GGA-PBE run on hexagonal WMoS₂Se₂ in P6̄m2, point defect Mo(S)×, 24-atom supercell finished: net magnetic moment of the simulation cell (spin only) = 2 μ_B, maximum spin magnetic moment on a single atom = 2.151 μ_B
revTPSS run on BaNbO3 in P63/mmc, La substituting for Ba (site 1 of 2), 1 in 6 finished: N(E) within ~0.4 eV of E_F = 0.222 states/eV per atom
GGA-PBEsol run on tetragonal MgF₂, point defect Sb(Mg), on 1 of 8 sublattice sites finished: net magnetic moment of the simulation cell (spin only) = 1 μ_B, maximum spin magnetic moment on a single atom = 0.354 μ_B
rev-vdW-DF2 run on monoclinic NbHfSe₂Te₂ in P2/m finished: calculated bandgap = 0.00 eV
GGA-PBEsol run on orthorhombic ordered WGe₀.₅Si₁.₅ in Amm2, (010) face, 4.6 Å thick layer finished: nearest-neighbor distance averaged over all atoms = 2.552 Å, slab thickness between the outermost nuclei = 3.098 Å, shortest interatomic contact = 2.526 Å
GGA-PBEsol run on ScIn2AlN4 in Pmmm (remark: doubtful: the cell and its end members may not have kept one structure) finished: E_mix (ref. Sc₃AlN₄ and In₃AlN₄, both Pmmm) = 58.58 meV atom⁻¹
optB88-vdW run on orthorhombic SrZrO₃ in Pnma, (100) face, 8.7 Å thick layer finished: calculated bandgap = 3.56 eV
GGA-PBE run on alpha-quartz SiO₂ in P3₁21, (0001) face, 9.2 Å thick layer finished: surface energy σ = 2.17 J/m²; vs experiment: SiO2 (quartz, P3121): mean surface energy 0.78 J/m² (powder)
GGA-PBEsol run on diamond-cubic Ge in Fd-3m, (001) surface, 18.7 Å film, hydrogen-capped finished: CBM depth below vacuum = 3.83 eV
LDA run on tetragonal Bi₂O₂Se in I4/mmm, (101) face, 11.1 Å thick layer (remark: doubtful: it includes the strain energy of another functional's geometry) finished: surface energy σ = 0.63 J/m²
LDA run on trigonal La₂O₃ in P3̄m1, biaxially strained by -1% in the (0001) plane finished: calculated maximum bandgap in the neighbourhood of the Fermi energy = 3.796 eV, calculated E_LUMO − E_HOMO = 3.796 eV; vs experiment: unstrained La2O3 (P-3m1): band gap 6.0 eV
MACE-MPA-0 (machine-learned potential) run on L12 Fe₃Pt in Pm3̄m, (111) face, 8.6 Å thick layer finished: surface energy σ = 1.79 J/m²
GGA-PBEsol run on monoclinic La₂AlGaO₆ in C2/m finished: bulk modulus K = 187 GPa
GGA-PBE run on orthorhombic ordered NiGe₀.₅Si₀.₅ in Pmc2₁, (010) face, 17.2 Å thick layer finished: nearest-neighbor distance averaged over all atoms = 2.311 Å, slab thickness between the outermost nuclei = 15.83 Å, shortest interatomic contact = 2.231 Å
PBE+D3 run on zinc-blende SnC in F4̄3m, (110) face, 3.6 Å layer with hydrogen surface passivation finished: ionization energy = 4.98 eV
r²SCAN run on α-Cr (remark: doubtful) finished: atomic volume = 11.2 Å³ per atom; vs experiment: volume 11.99 Å³/atom (diffraction)
r²SCAN run on trigonal HfTe₂ in P3̄m1, nanosheet, layer count 1 (remark: doubtful: it includes the strain energy of another functional's geometry) finished: formation energy per atom = -0.96 eV atom⁻¹
GGA-PBEsol run on orthorhombic ordered TiGa₀.₅Al₀.₅ in Pmmm, (110) face, 6.9 Å thick layer finished: workfunction = 4.38 eV
r²SCAN run on ZnTe in F-43m finished: calculated bandgap = 1.67 eV; vs experiment: band gap 2.25 eV (sphalerite, at Γ)
GGA-PBEsol run on orthorhombic AlIn₂GaTe₄ in I222 finished: formation energy per atom = -0.15 eV atom⁻¹
PBE+D3(BJ) run on rhombohedral InAlPAs in R3m, (112̄0) face, 8.2 Å thick layer finished: calculated direct band gap = 1.495 eV
GGA-PBE run on trigonal ordered Si₀.₅Ge₀.₅ in P3m1, point defect Siᵢ×, 36-atom supercell finished: maximum host-atom displacement Δr_max = 2.490 Å
GGA-PBE run on SnSb, (100) film, about 9 Å thick finished: N(E) within ~0.2 eV of E_F = 0.437 states/eV per atom
GGA-PBEsol run on monoclinic ZrGe₂SiO₈ in P2/m finished: unit-cell edge length a = 4.452 Å, cell length b = 2.928 Å, unit cell dimension c = 9.055 Å, volumetric mass density = 5.523 g/cm3, nearest-neighbor distance averaged over all atoms = 1.874 Å, Zr–neighbour distance averaged over the 6 closest atoms = 2.059 Å